Computed values

orthorhombic GeSiO4 (No. 65), +2.4% uniaxial strain parallel to [001] | GGA-PBEsol | volume 8.7 Å³ per atom
tetragonal BaPbHf2O6 (No. 123), (001)-plane biaxial strain: -1.5% | MACE-MPA-0 (machine-learned potential) | volume 14.3 Å³ per atom
rhombohedral CaZnO2 (No. 166) | HSE | calculated minimum direct band gap 3.930 eV
tetragonal ZrTi2N3 (No. 139), (001)-plane biaxial strain: +2% | LDA (VWN) | calculated band gap 0.00 eV
GeSb2Se4, two-dimensional structure | revTPSS (remark: doubtful: the gap is so narrow that the bands may be crossed or inverted) | calculated minimum direct band gap 0.375 eV
orthorhombic SrTiNi2Zn (No. 38), (001)-plane biaxial strain: -1% | r²SCAN | volume 18.2 Å³ per atom
tetragonal HfMoC2 (No. 123) | MACE-MPA-0 (machine-learned potential) | formation energy -0.41 eV atom⁻¹
La2CdVO6 (P21/c) | PBE+U | formation energy -3.01 eV atom⁻¹
rhombohedral Os2CdZn4Ga (No. 166), P = 8 GPa | LDA | density of states N(E) averaged over approximately EF ± 0.2 eV 0.341 states/eV per atom
cubic cesium tellurium iodide (No. 225) | GGA-PBEsol | lattice parameter a 11.61 Å | D_calc 4.903 g/cm^3 | mean NN distance 3.193 Å | minimum distance from Te to its nearest neighbors 2.933 Å | longest Te bond length in the first coordination shell 2.933 Å; vs measured: a = 11.589 Å (10 K, time-of-flight neutron powder diffraction), density 4.7 g/cm³ (cubic)
trigonal BeCd3Se2Te2 (No. 156) | AM05 | reciprocal of the direction-averaged inverse hole effective mass 0.229 m₀
NaScSTe (R3m), R3m order with 50% unlike pairs | PET-OMAD-S (machine-learned potential) | formation energy -1.44 eV atom⁻¹
monoclinic OsFeNi6 (No. 12) | MACE-MPA-0 (machine-learned potential) | B0 238 GPa
orthorhombic ScB3N4 (No. 38) | rVV10 | volume 10.1 Å³ per atom
trigonal InGaN2 (No. 156), P = 6 GPa | PET-MAD-S 1.6 (machine-learned potential) | volume 13.0 Å³ per atom
B2 NiMn, (001)-plane biaxial strain: -2% | GGA-PBE | volume 12.5 Å³ per atom; vs measured: unstrained NiMn (Pm-3m): volume 13.23 Å³/atom (diffraction)
wurtzite InAs (P63mc) | r²SCAN | volume 28.5 Å³ per atom; vs measured: InAs (F-43m): volume 27.79 Å³/atom (diffraction)
rhombohedral YLuSe2F2 (No. 166), (0001)-plane biaxial strain: -1.6% | MACE-MPA-0 (machine-learned potential) | volume 20.9 Å³ per atom
cubic manganese ditelluride (No. 205) | LDA | volume 20.5 Å³ per atom
orthorhombic WLi (No. 51) | SevenNet-l3i5 (machine-learned potential) | volume 15.2 Å³ per atom
hexagonal Co4C2AsCl (No. 187) | PET-OMat-S (machine-learned potential) | volume 11.1 Å³ per atom
hexagonal In2GaAlO6 (No. 187), -1.6% uniaxial strain parallel to [0001] | LDA (remark: doubtful) | reciprocal of the direction-averaged inverse hole effective mass 1.727 m₀
TiSi2O6 (C222), -0.75% biaxial strain in the (100) plane | GGA-PBEsol (remark: doubtful) | conduction-band effective mass 2.63 m₀
hexagonal Rb6AuCuO2 (No. 187), (0001)-plane biaxial strain: +2.4% | PET-MAD-S 1.6 (machine-learned potential) | elastic strain energy 2.481 meV/atom | average in-plane normal stress (+ tensile, − compressive) 0.447 GPa
TiPdZn2 (Fm-3m) | r²SCAN | density of states N(E) averaged over approximately EF ± 0.2 eV 0.478 states/eV per atom | average electron speed at the Fermi level 3.269 10⁵ m/s
trigonal In3GaSe2S2 (No. 156) | PBE+D3(BJ) | lattice parameter a 3.885 Å | cell length c 16.31 Å | D_calc 4.956 g/cm^3 | mean NN distance 2.552 Å | minimum distance from Se to its nearest neighbors 2.513 Å | longest Se bond length in the first coordination shell 2.627 Å
trigonal InGaAl2N4 (No. 156) | GGA-PBE | conduction-band effective mass 0.19 m₀
SrCaSn2O6 (Fm-3m), at 7.5 GPa | r²SCAN | conduction-band effective mass 0.26 m₀
BaPd2SbBi (Pmm2) | LDA | density of states N(E) averaged over approximately EF ± 0.2 eV 0.559 states/eV per atom
cubic titanium nitride (No. 225), cell parameters taken from VN | GGA-PBEsol | calculated band gap 0.00 eV; vs measured: unstrained TiN (rock-salt (B1), Fm-3m): band gap 0 eV (a metal, no gap)
Heusler FeCo2Ge (Fm-3m), at 10 GPa | CHGNet 0.3.0 (machine-learned potential) | volume 11.1 Å³ per atom
rhombohedral GeBiSbTe4 (No. 160), (0001)-plane biaxial strain: -2% | MACE-MPA-0 (machine-learned potential) | elastic strain energy 3.457 meV/atom | average in-plane normal stress (+ tensile, − compressive) -0.881 GPa